First-principles data

fcc Cu; DFT (PBEsol); single-crystal elastic constant C44: 91.03 GPa; isotropic Poisson ratio (VRH): 0.342; speed of sound (longitudinal, polycrystalline): 5.125 km s⁻¹; shear sound speed (polycrystalline): 2.514 km s⁻¹; Debye temperature from elastic constants: 372.9 K; vs observed: C44 75 GPa (single crystal, 300 K), Poisson's ratio 0.33 (polycrystal, cast), longitudinal speed of sound 4760 m/s (298 K, annealed), transverse speed of sound 2325 m/s (298 K, annealed), Debye temperature 343 K (compiled low-temperature limit)
trigonal MgSnN₂ (#156); DFT-LDA (remark: doubtful); single-crystal elastic constant C44: 55.58 GPa; isotropic Poisson ratio (VRH): 0.278; speed of sound (longitudinal, polycrystalline): 6.424 km s⁻¹; shear sound speed (polycrystalline): 3.560 km s⁻¹; Debye temperature from elastic constants: 493.7 K
rhombohedral Al₅AsSb₄ (#160); PET-OMAD-S (machine-learned potential); single-crystal elastic constant C44: 26.31 GPa; isotropic Poisson ratio (VRH): 0.267; HV (empirical estimate): 4.464 GPa; speed of sound (longitudinal, polycrystalline): 4.729 km s⁻¹; shear sound speed (polycrystalline): 2.667 km s⁻¹; Debye temperature from elastic constants: 291.4 K
Al2PAs (P3m1); PET-OMAD-S+D3(BJ) (machine-learned potential); single-crystal elastic constant C44: 31.07 GPa; isotropic Poisson ratio (VRH): 0.303; HV (empirical estimate): 5.694 GPa; speed of sound (longitudinal, polycrystalline): 6.502 km s⁻¹; shear sound speed (polycrystalline): 3.460 km s⁻¹; Debye temperature from elastic constants: 416.7 K
tetragonal Ba₂PbSnO₆ (#123); SevenNet-l3i5 (machine-learned potential); single-crystal elastic constant C44: 66.17 GPa; isotropic Poisson ratio (VRH): 0.244; speed of sound (longitudinal, polycrystalline): 5.343 km s⁻¹; shear sound speed (polycrystalline): 3.111 km s⁻¹; Debye temperature from elastic constants: 410.9 K
tetragonal Sr₂SnNbO₆ (#123); MACE-MPA-0 (machine-learned potential); single-crystal elastic constant C44: 54.70 GPa
hexagonal TaNb₂N₃ (#187); DFT (PBE); single-crystal elastic constant C44: 220.9 GPa
tetragonal FeCo₂Ni (#123); EAM (force field); single-crystal elastic constant C44: 104.9 GPa; isotropic Poisson ratio (VRH): 0.342; speed of sound (longitudinal, polycrystalline): 5.251 km s⁻¹; shear sound speed (polycrystalline): 2.576 km s⁻¹; Debye temperature from elastic constants: 385.0 K
cubic Cs (#229); DFT (PBE); single-crystal elastic constant C44: 1.42 GPa; isotropic Poisson ratio (VRH): 0.357; vs observed: C44 1.48 GPa (bcc, single crystal, 78 K), Poisson's ratio 0.295 (bcc, 298 K)
cubic SrEu₃O₄ (#221); DFT (PBE); single-crystal elastic constant C44: 56.02 GPa; maximum spin magnetic moment on a single atom: 6.597 μB; isotropic Poisson ratio (VRH): 0.227; speed of sound (longitudinal, polycrystalline): 4.788 km s⁻¹; shear sound speed (polycrystalline): 2.845 km s⁻¹; Debye temperature from elastic constants: 368.0 K
hexagonal V₂SiN₂S₂ (#187); DFT (PBEsol) (remark: doubtful); single-crystal elastic constant C44: 132.0 GPa; isotropic Poisson ratio (VRH): 0.245; speed of sound (longitudinal, polycrystalline): 8.917 km s⁻¹; shear sound speed (polycrystalline): 5.180 km s⁻¹; Debye temperature from elastic constants: 761.7 K
rhombohedral HgCdSTe (#160); Stillinger-Weber (force field); single-crystal elastic constant C44: 21.16 GPa; isotropic Poisson ratio (VRH): 0.308; speed of sound (longitudinal, polycrystalline): 3.350 km s⁻¹; shear sound speed (polycrystalline): 1.764 km s⁻¹; Debye temperature from elastic constants: 191.1 K
ScInN2 (P-3m1); PET-OMAD-S (machine-learned potential); single-crystal elastic constant C44: 102.9 GPa; isotropic Poisson ratio (VRH): 0.240; speed of sound (longitudinal, polycrystalline): 7.229 km s⁻¹; shear sound speed (polycrystalline): 4.229 km s⁻¹; Debye temperature from elastic constants: 612.4 K
tetragonal Ti₂PtCu (#123); PET-OMat-S (machine-learned potential); single-crystal elastic constant C44: 60.51 GPa; isotropic Poisson ratio (VRH): 0.403
wurtzite InN (#186); PET-OMat-S (machine-learned potential); single-crystal elastic constant C44: 51.26 GPa; isotropic Poisson ratio (VRH): 0.298; HV (empirical estimate): 8.402 GPa; speed of sound (longitudinal, polycrystalline): 5.391 km s⁻¹; shear sound speed (polycrystalline): 2.893 km s⁻¹; Debye temperature from elastic constants: 381.0 K; vs observed: Vickers hardness 11.2 GPa, Debye temperature 660 K (wurtzite, calorimetric, calorimetry); InN (P63mc): C44 55 GPa (film, grazing-incidence inelastic x-ray scattering)
fluorite-type PtGa2 (Fm-3m); r2SCAN meta-GGA; single-crystal elastic constant C44: 24.43 GPa; isotropic Poisson ratio (VRH): 0.429; speed of sound (longitudinal, polycrystalline): 3.903 km s⁻¹; shear sound speed (polycrystalline): 1.377 km s⁻¹